Within HSE06, a substitutional vanadium impurity at the Ta site in Ta₂O₅ (tantalum pentoxide) (space group #59) (with 12.5% vanadium) is found to have a calculated width of the largest electronic gap close to E_F of 3.204 eV and a calculated ε(lowest unoccupied) − ε(highest occupied) of 3.204 eV. In the lab, undoped Ta2O5 (phase not stated) shows a band gap of 4.2 eV (300 K).
Within r2SCAN+D3(BJ), a neutral Br vacancy in Y2O2BrI (space group P4mm) (48-atom cell) is found to have a total spin moment per cell of 1 μ_B and a maximum spin magnetic moment on a single atom of 0.026 μ_B.
Within HLE16, α-K₃NiO₂ is found to have a maximum spin magnetic moment on a single atom of 0.822 μ_B.
The (111) surface plane of L12 MnPd₃ (11.1-Å-thick slab) was studied in MACE-MPA-0 (machine-learned potential), where its E_surf equals 1.40 J m⁻².
A neutral O vacancy (next to 3 Sc and 1 Y) in Y4Sc2O9 (space group C2/m) (30-atom cell, from the pure elements) was studied in HSE06, where its ΔE_f equals 6.44 eV.
The (11-20) surface of Mg2Zn3S2Te3 (space group R3m) (8.4 Å film) was studied in LDA (remark: doubtful: it includes the strain energy of another functional's geometry), where its E_surf equals 0.44 J m⁻².
A neutral vacant Hf site (Va_{Hf}) (site 2 of 2) in titanium hafnium niobium oxide TiHf₂NbO₈ (space group #1) (36-atom cell, chemical potentials of the pure elements) was studied in PBEsol (remark: doubtful), where its ΔE_f equals 6.55 eV.
Within PBEsol, Mg₂Si (magnesium silicide) (space group #189) is found to have a ΔH_f of -0.12 eV atom⁻¹. As measured, Mg2Si (Fm-3m) has a formation enthalpy of -67 kJ/mol.
The (100) surface plane of cadmium vanadium oxide CdVO₃ (space group #62) (7.1-Å-thick slab) was studied in BEEF-vdW, where its E_vac − E_CBM equals 3.76 eV.
Within r2SCAN, the (100) surface plane of lanthanum gallium antimonide La₄GaSb (space group #15) (4.1-Å-thick slab) is found to have an E_vac − E_F of 2.79 eV.
A neutral H interstitial defect (Hᵢ) in V-Au compound VAu₄ (space group #69) (30-atom simulation cell, V-rich chemical potentials) was studied in r2SCAN+D3(BJ)-ATM (remark: doubtful: it includes the strain energy of another functional's geometry), where its ΔE_f equals 0.85 eV.
Within PBEsol+D3(BJ), the potassium calcium bismuth oxide KCa₂BiO₅ (space group #71) is found to have a calculated bandgap energy of 1.47 eV.
The (101) surface plane of Co-Pt-Ni-Al compound Co₂PtNi₂Al₅ (space group #123) (5.5-Å-thick slab) was studied in r2SCAN, where its near-Fermi-level density of states (DOS, window half-width ≈ 0.2 eV) equals 0.452 states/eV per atom, its spin polarization near the Fermi level equals -1.72 % and its maximum spin magnetic moment on a single atom equals 1.846 μ_B.
Within HISS, In₂Al₃P₂As₃ (space group #5) is found to have a calculated direct band gap of 2.610 eV and a hole effective mass (harmonic mean over directions) of 0.278 m_0.
The (101) surface of Ta2Ru (space group P4/mmm) (12.1 Å film) was studied in r2SCAN+SOC, where its E_surf equals 3.03 J m⁻².
Cd substituting for Zn in Zn4SnGeO8 (space group I-4m2) (1 in 8) was studied in HSE06 (remark: doubtful: it includes the strain energy of another functional's geometry), where its substitutional energy equals 1.21 eV.